First-principles data

Within r²SCAN+rVV10, Mg5Ni6Al (space group Immm) (on the lattice of Mg5Pt6Al) is found to have an electronic DOS in a window of about ±0.4 eV centered on the Fermi energy of 0.459 states/eV per atom. Within DFT-r2SCAN, TaW2SiMo2 (space group I4/mmm, No. 139) is found to have an electronic DOS in a window of about ±0.4 eV centered on the Fermi energy of 0.658 states/eV per atom. ferberite (FeWO4) (space group P2/c) (+1.5% biaxial strain in the (001) plane) was studied in MVS, where its electronic DOS in a window of about ±0.4 eV centered on the Fermi energy equals 0.451 states/eV per atom, its spin polarization near EF equals -99.62 % and its highest spin magnetic moment among all atomic sites equals 3.766 Bohr magnetons. In the lab, FeWO4 (P2/c) shows an ordered moment of 4.75 μB (for Fe, at 30 K, by neutron diffraction, on a powder). Ruddlesden–Popper Sr3V2O7 (+2.4% strain applied along the [100] axis) was studied in DFT-PBEsol, where its electronic DOS in a window of about ±0.4 eV centered on the Fermi energy equals 0.315 states/eV per atom, its highest spin magnetic moment among all atomic sites equals 0.010 Bohr magnetons and its spin polarization near EF equals 1.84 %. Within r²SCAN-L, MoTi5ZrN7 (space group R3m, No. 160) is found to have an electronic DOS in a window of about ±0.4 eV centered on the Fermi energy of 0.446 states/eV per atom. Within DFT-PBEsol, silver bismuth ditelluride (AgBiTe2) (space group R-3m, No. 166) (R-3m before relaxation) is found to have an electronic DOS in a window of about ±0.4 eV centered on the Fermi energy of 0.244 states/eV per atom. Ti7NbS8 (space group P-6m2) was studied in SCAN, where its electronic DOS in a window of about ±0.4 eV centered on the Fermi energy equals 0.370 states/eV per atom. ordered ZrTaSi0.25Ge0.75 (space group Pm, No. 6) was studied in HISS, where its electronic DOS in a window of about ±0.4 eV centered on the Fermi energy equals 0.378 states/eV per atom. Within DFT-PBEsol, FePtNi14 (space group Amm2, No. 38) (-1.5% (100) biaxial strain) is found to have an electronic DOS in a window of about ±0.4 eV centered on the Fermi energy of 1.423 states/eV per atom, a spin polarization near EF of -57.99 %, a highest spin magnetic moment among all atomic sites of 2.707 Bohr magnetons, a strain energy per atom of 7.225 meV per atom and an average in-plane stress (σxx + σyy)/2 (tensile > 0) of -7.564 GPa. Within DFT-HSE06, Cu8GaGe2 (space group Immm, No. 71) (with the lattice vectors of Ni8GaGe2) is found to have an electronic DOS in a window of about ±0.4 eV centered on the Fermi energy of 0.204 states/eV per atom. Within DFT-r2SCAN, Sn5Si10C (space group P3m1, No. 156) is found to have an electronic DOS in a window of about ±0.4 eV centered on the Fermi energy of 0.140 states/eV per atom. Within DFT-PBEsol, CoNiAl12 (space group P-1, No. 2) (+2.4% strain applied along the [001] axis) is found to have an electronic DOS in a window of about ±0.4 eV centered on the Fermi energy of 0.400 states/eV per atom, a strain energy per atom of 1.197 meV per atom and a longitudinal stress in uniaxial tension (+) or compression (−) of 1.081 GPa. Within DFT-PBEsol, CoNi5S8 (space group F-43m, No. 216) (+1.6% strain applied along the [110] axis) is found to have an electronic DOS in a window of about ±0.4 eV centered on the Fermi energy of 0.580 states/eV per atom, a strain energy per atom of 1.534 meV per atom and a longitudinal stress in uniaxial tension (+) or compression (−) of 2.190 GPa. Within SG4, MgY2Zn2Cd2 (space group P-1, No. 2) (ordering with P-1 symmetry, 43% of pairs unlike) is found to have an electronic DOS in a window of about ±0.4 eV centered on the Fermi energy of 0.620 states/eV per atom. Mo3InO9 (space group P6mm) (+2.4% uniaxial strain along [0001]) was studied in vdW-DF-cx, where its electronic DOS in a window of about ±0.4 eV centered on the Fermi energy equals 0.324 states/eV per atom, its spin polarization near EF equals 9.65 % and its highest spin magnetic moment among all atomic sites equals 0.138 Bohr magnetons. Within DFT-PBEsol, Y4AuAsSe2 (space group P-1, No. 2) is found to have an electronic DOS in a window of about ±0.4 eV centered on the Fermi energy of 0.507 states/eV per atom and a configurational energy (P2/m ordering taken as zero) of -9.070 meV per atom.